First-principles data

| crystal | symmetry | system | observed | functional | computed minimum direct energy gap [eV] |
|---|---|---|---|---|---|
| B₆P₅As | Cm, #8 | - | - | optB88-vdW | 1.394 |
| CdHg2Zn2S5 | Imm2 | +0.75% biaxial strain in the (010) plane | - | mBJ | 1.866 |
| Al₂TeSe | R3m, #160 | - | - | PBEsol0 | 2.594 |
| WO3 | P4/nmm | -4.5% biaxial strain in the (110) plane | unstrained WO3 (P21/c): smallest direct gap 3.5 eV (direct optical gap, photoelectrochemical) | HSE06@PBE | 2.250 |
| ZrSnGe₄Si₂O₁₆ | Cm, #8 | uniaxial strain ∥ [001]: -0.8% | - | DFT-r2SCAN | 2.893 |
| BaSrTi2O6 | P4/mmm | at 1.5 GPa | BaSrTi2O6 (alloy, Pm-3m): smallest direct gap 3.96 eV (film, optical transmittance) | HSEsol | 3.218 |
| Sr2SbPO6 | Fm-3m | - | - | optB86b-vdW | 3.083 |
| wurtzite BN | - | (101̄0)-plane biaxial strain: -1% | BN (hexagonal (h-BN), P63/mmc): smallest direct gap 6.4 eV (film, 300 K, photocurrent spectroscopy) | DFT-HSE06 | 9.891 |
| GaS | - | ultrathin sheet | - | HSE06@PBE | 3.730 |
| NaLiAs2F12 | R-3m | at 6 GPa | - | DFT-r2SCAN | 5.986 |
| SrPbHf₂O₆ | P4/mmm, #123 | - | - | DFT-HSE06 | 4.533 |
| Zn₂STe | R3m, #160 | uniaxial strain ∥ [0001]: +0.75% | - | DFT-HSE06 | 1.206 |
| B2NP | P3m1 | - | - | DFT (LDA) | 1.030 |
| ScLuAl2O6 | R3 | on the lattice of ScGaAl2O6 | - | DFT-PBE | 4.939 |
| B₂Nb₂SO₇ | Cm, #8 | (010)-plane biaxial strain: -3% | - | PBE0@PBE | 3.199 |
| rutile HfO2 | P42/mnm | - | HfO2 (monoclinic, P21/c): smallest direct gap 5.61 eV (powder, 300 K, diffuse reflectance) | PBE0@PBE | 6.502 |